When unstrained KMgH3 (Pm-3m) is measured, the volume is 13.04 Å³/atom (diffraction). According to SevenNet-l3i5 (machine-learned potential), perovskite KMgH3 (biaxially strained by +1.5% in the (001) plane) has a cell volume per atom of 13.3 Å^3/atom.

According to PBEsol, Ta2TiVC4 (space group C2/m, no. 12) (uniaxial [010] strain of -2%) has a longest V bond length in the first coordination shell of 2.138 Å and a mean transverse normal strain of 0.483 %.

According to PBEsol, In3P2As (space group I-4m2, no. 119) (remark: without LO-TO splitting) has a highest optical phonon frequency at Γ of 315 cm^-1.

Experiment gives NbNi3 (γ'' (body-centred tetragonal), I4/mmm) at ambient pressure a = 3.624, c = 7.406 Å. At the PBEsol level, NbNi3 (space group I4/mmm, no. 139) (under 6 GPa) shows a lattice parameter a of 3.562 Å, a lattice constant c of 7.328 Å, a density ρ of 9.606 g/cm³, an average nearest-neighbor distance of 2.519 Å and an avg. NN distance at the Nb site (12 neighbors) of 2.543 Å.

At the MACE-MPA-0+D3(BJ) (machine-learned potential) level, InGa3B4O12 (space group R32, no. 155) (biaxially strained by -1.6% in the (0001) plane) shows a cell volume per atom of 9.4 Å^3/atom.

According to PBEsol, TiZn2 (space group Fd-3m, no. 227) has a bulk modulus B of 121 GPa.

According to PBE, SrH2 (space group Fm-3m, no. 225) (remark: without LO-TO splitting) has a highest optical phonon frequency at Γ of 845 cm^-1.

At the PBEsol level, Sn2ScTaO6 (space group Fm-3m, no. 225) shows a calculated lowest direct bandgap of 1.775 eV.

At the PBE level, HfMoCN (space group R3m, no. 160) shows a cell volume per atom of 11.2 Å^3/atom.

According to WC, Heusler MnCo2Sb (remark: doubtful) has an electronic density of states near the Fermi level (within about 0.2 eV) of 0.506 states/eV per atom and an electron spin polarization in an energy window around EF of -11.11 %.

According to PBE, Y2Al5BN8 (space group P3m1, no. 156) has a cell volume per atom of 11.8 Å^3/atom.

At the PET-MAD-S 1.6 (machine-learned potential) level, LuGaAl2S6 (space group R3, no. 146) shows a GH of 33.88 GPa, a polycrystalline Young's modulus (Hill) of 90.38 GPa, an elastic stiffness c11 of 147.3 GPa, an elastic stiffness c12 of 76.06 GPa, an elastic stiffness c13 of 57.68 GPa and an elastic stiffness c33 of 140.8 GPa.

At the r²SCAN level, Ge4S2SeTe (space group I-4m2, no. 119) shows a cell volume per atom of 22.1 Å^3/atom.

According to PBEsol, PtNiSi (space group F-43m, no. 216) (biaxially strained by +1.5% in the (110) plane) has an electronic density of states near the Fermi level (within about 0.2 eV) of 0.498 states/eV per atom, a mean magnitude of the group velocity on the Fermi surface of 5.712 10⁵ m/s and a half-trace of the in-plane stress tensor (compression negative) of 3.125 GPa.

As measured, unstrained RuSi (P213) has a band gap of 0.31 eV (activated resistivity). At the TPSS level, FeSi-type RuSi (space group P213) (+3% biaxial strain in the (001) plane, other dimensions held) (remark: doubtful: the gap is so narrow that the bands may be crossed or inverted) shows a calculated energy band gap of 0.13 eV.

Measurements on unstrained Ni (Fm-3m) find an ordered moment of 0.6 μB (for Ni, reduced to saturation at 0 K). According to PBE, fcc Ni (biaxially strained by +0.75% in the (001) plane) has an electronic density of states near the Fermi level (within about 0.2 eV) of 1.708 states/eV per atom, a mean magnitude of the group velocity on the Fermi surface of 2.773 10⁵ m/s, an electron spin polarization in an energy window around EF of -79.93 %, a largest atomic spin magnetic moment of 0.669 μB, a strain energy Es of 0.906 meV atom⁻¹ and a half-trace of the in-plane stress tensor (compression negative) of 1.833 GPa.

According to SCAN, NbZr4N5 (space group Immm, no. 71) has an electronic density of states near the Fermi level (within about 0.2 eV) of 0.358 states/eV per atom.

According to r²SCAN, ZrPt (space group Pm-3m, no. 221) (remark: doubtful) has a mean magnitude of the group velocity on the Fermi surface of 5.912 10⁵ m/s.

At the GFN1-xTB (tight binding) level, TaWMo2Se8 (space group Pmm2, no. 25) (biaxially strained by +3% in the (010) plane) shows a cell volume per atom of 20.1 Å^3/atom.

In the lab, Ag (Fm-3m) at ambient pressure shows a volume of 17.06 Å³/atom (diffraction). According to PBEsol, face-centered cubic Ag (under 12 GPa) has a cell volume per atom of 15.4 Å^3/atom.

According to PET-OMAD-S (machine-learned potential), Pd2InAs (space group Pmn2_1, no. 31) (remark: without LO-TO splitting) has a highest optical phonon frequency at Γ of 229 cm^-1.

At the SevenNet-l3i5 (machine-learned potential) level, PbLiOF (space group P4/nmm, no. 129) shows an enthalpy of formation of -1.69 eV per atom.

According to PBEsol, Cr3PtSeTe3 (space group P3m1, no. 156) has an enthalpy of formation of -0.02 eV per atom.

According to MACE-MPA-0 (machine-learned potential), Na3NbO8 (space group I-42m, no. 121) (remark: without LO-TO splitting) has a highest optical phonon frequency at Γ of 854 cm^-1.

At the PBEsol level, TaNbS2F4 (space group P4/mmm, no. 123) (uniaxial [100] strain of -1%) shows an electronic density of states near the Fermi level (within about 0.2 eV) of 0.425 states/eV per atom, a strain energy Es of 1.839 meV atom⁻¹ and a longitudinal stress in uniaxial tension (+) or compression (−) of -2.816 GPa.

At the SCAN level, Hf5CrN6 (space group P4/mmm, no. 123) (in the Hf5TiN6 lattice) shows an electronic density of states near the Fermi level (within about 0.4 eV) of 0.309 states/eV per atom, an electron spin polarization in an energy window around EF of 8.72 % and a largest atomic spin magnetic moment of 2.893 μB.

According to LDA, ordered In0.5Al0.5Bi (space group P-4m2, no. 115) (biaxially strained by +1.6% in the (001) plane) has a strain energy Es of 3.006 meV atom⁻¹ and a half-trace of the in-plane stress tensor (compression negative) of 0.858 GPa.

According to PW91, Ge4C (space group C2/m) has an electronic density of states near the Fermi level (within about 0.2 eV) of 0.071 states/eV per atom.

At the PBE level, OsRuB4 (space group Pmm2, no. 25) shows an electronic density of states near the Fermi level (within about 0.2 eV) of 0.212 states/eV per atom.

According to PBEsol, B2 MgY (space group Pm-3m) (remark: without LO-TO splitting) has a highest optical phonon frequency at Γ of 229 cm^-1.

At the PBE+D3(BJ) level, SnPF (space group P3m1, no. 156) shows an enthalpy of formation of -0.69 eV per atom.

According to PBE, WAg (space group Cmmm, no. 65) (remark: without LO-TO splitting) has a highest optical phonon frequency at Γ of 165 cm^-1.